Simulation summary

crystal; space group; functional; formation energy [eV/atom]; measured
Cu3Bi2YO4Cl; P4mm, tetragonal; r²SCAN+rVV10; -1.52; -
TiGeTe; P4/nmm, tetragonal; r2SCAN; -0.62; -
Ru8Al3Ge4Si3; R-3m; r2SCAN; -0.42; -
NbHfO3N; P21, monoclinic; r2SCAN; -2.84; -
Sr3BO3As; P63/mmc, hexagonal; r2SCAN; -2.61; -
Ti2HfO6; Pnma, orthorhombic; HSE06; -3.33; -
Yb4LiNaRb2I12; C2/m, monoclinic; r²SCAN+rVV10; -1.65; -
Sc16PdSr7Se32; P-1, triclinic; HSEsol; -1.96; -
Ti13P2S27; R3; HSE06+D3; -1.27; -
Sn2Pd4K2Cs; Fmm2, orthorhombic; PBEsol; -0.33; -
Sr5GdMg6O11N; P-1; r2SCAN; -2.75; -
Co2Ni; P-3m1; r2SCAN; 0.01; -
Tc3NbTi2; Cmmm, orthorhombic; r2SCAN; -0.52; -
NiLa2BaO5; P-421m, tetragonal; r²SCAN+U; -2.97; -
AlSc3O6; R3, rhombohedral; HSE06; -3.52; -
W2Ba3O9; R-3c, rhombohedral; r2SCAN; -2.92; -
Ag3PSe4; Pmn21, orthorhombic; HSE06; -0.20; -
B2 RhGa; Pm-3m; r2SCAN; -0.73; formation enthalpy -146 kJ/mol (give or take 0.024, by direct synthesis calorimetry)
MgB2N2; R-3m; r²SCAN+rVV10; -0.75; -
Zr8Ge8Sb2AsTe5; P4mm, tetragonal; r2SCAN; -0.80; -
KBaNb4WO9; P4mm; r2SCAN; -2.58; -
CoMn4Sb2; I4/mcm, tetragonal; r2SCAN; -0.13; -
TiZr2Hf4N8; I4/mmm, tetragonal; r2SCAN; -1.90; -
V2CN; P63/mmc; r2SCAN; -0.86; -
LaSiC6; P-1, triclinic; r²SCAN+D4; -0.21; -
Cu3TaPo4; P-43m, cubic; r²SCAN+rVV10; -0.03; -
Ge16HF31; P1, triclinic; r²SCAN+D4; -2.11; -
Os3ReScHo; R3m, rhombohedral; r2SCAN; -0.35; -
TaPt5Mg5CuLa12O36; P-1, triclinic; r2SCAN; -2.82; -
AlZrSc3Si2Te; Cmcm, orthorhombic; r²SCAN+rVV10; -0.91; -
CdVTa2P2S2; R-3m, rhombohedral; r2SCAN; -0.94; -
ZnHgSeS; R3m, rhombohedral; r²SCAN+rVV10; -0.53; -